DFT-LDA run on (1 1 0)-oriented AgRuScZr surface (P4mm), 4.5 Å film finished: density of states within about 0.2 eV of the Fermi level = 0.751 states/eV per atom
HSE06 hybrid DFT run on MnVSn2Se8 (P-1) (remark: not the ground state; doubtful: it includes the strain energy of another functional's geometry) finished: energy of mixing from MnSnSe4 and VSnSe4 in the C2/m structure = 1.984 meV/atom
SG4 run on (0 1 0)-oriented NiS4Zr2 surface (Cm), 3.6 Å film finished: electron affinity = 4.37 eV
HSE06 hybrid DFT run on (10-10)-oriented AuIn surface (P63/mmc), 14.9 Å film finished: theoretical band gap = 0.00 eV; vs expt.: bulk AuIn (phase not stated): band gap = 0 eV (a metal, no gap)
DFT (PBEsol) run on NbPt2 (Immm) finished: volume = 15.5 Å³/atom; vs expt.: volume = 15.60 Å³/atom (diffraction)
DFT (PBEsol) run on Al2Fe5Ga (I4/mmm), neutral vacant Fe site (next to 4 Al, 2 Fe and 2 Ga), 32-atom cell finished: mean outward shift of the defect site's first shell of neighbours = -0.075 Å, largest shift of a host atom = 0.102 Å
HSE06 hybrid DFT run on AgAu6Zr (C2/m) finished: density of states within about 0.4 eV of the Fermi level = 0.321 states/eV per atom
r2SCAN meta-GGA run on (1 1 0)-oriented CuIr2Zn surface (P4mm), 5.7 Å film finished: work function = 5.02 eV